Computed values

1. SrCuSb in P63/mmc, +2% uniaxial strain along [0001], other dimensions held: PBE (remark: doubtful) mean density of states in a window of roughly ±0.2 eV centred on EF 0.092 states/eV per atom
2. eta-AuSn4 in Ccce, +1% biaxial strain in the (001) plane: r²SCAN atomic volume 25.8 Å³/atom; vs experiment: unstrained AuSn4 (Aea2): volume = 24.84 Å³/atom (diffraction)
3. WC-type NbN, +2.4% biaxial strain in the (10-10) plane: WC calculated electronic band gap 0.00 eV; vs experiment: unstrained NbN (phase not stated): band gap = 0 eV (a metal, no gap)
4. B1 BaS: PBEsol hole effective mass mh* harmonically averaged over directions 0.518 mₑ
5. HfCoGa5 in P4/mmm: MACE-MPA-0 (machine-learned potential) atomic volume 16.0 Å³/atom
6. LaBiAl2O6 in P4/nbm: PBEsol atomic volume 10.7 Å³/atom
7. Pb2ZrTiO6 in P4/mcc: LDA+U calculated electronic band gap 2.11 eV
8. GeSiO4 in Cmmm, -1.5% uniaxial strain along [100]: mBJ calculated direct band gap 4.863 eV
9. HfSSe in P21/m, -0.8% uniaxial strain along [001]: r²SCAN+rVV10 atomic volume 23.8 Å³/atom
10. AlTaO4 in P-4m2, at 4.5 GPa: rSCAN calculated electronic band gap 3.55 eV
11. BeZnS2 in P3m1, +3% biaxial strain in the (0001) plane: HSE06@PBE calculated direct band gap 4.188 eV
12. K2Ni4Zn2O7 in P42/mnm: PBE+U highest spin magnetic moment among all atomic sites 1.770 Bohr magnetons
13. HfGeSi2N4O2 in P1, on the lattice of TiGeSi2N4O2: PBE (remark: doubtful) hole effective mass mh* harmonically averaged over directions 4.376 mₑ
14. TiSiC2 in R3m, -0.8% uniaxial strain along [11-20]: PBEsol unit-cell edge length a 3.168 angstrom, length of lattice vector c 16.01 angstrom, mass density 3.598 g/cm^3, ⟨dNN⟩ 1.925 angstrom, shortest center-to-vertex distance in the C coordination polyhedron 1.900 angstrom, maximum first-shell C–neighbour separation r_max 2.070 angstrom
15. BaZrAl8 in C2/m, +2.4% uniaxial strain along [010]: r²SCAN mean density of states in a window of roughly ±0.2 eV centred on EF 0.351 states/eV per atom, uniaxial stress (tension positive) 1.673 GPa
16. vacancy-ordered double perovskite Cs2TeCl6 in Fm-3m, -1.5% uniaxial strain along [110]: HSE06@PBE calculated direct band gap 3.603 eV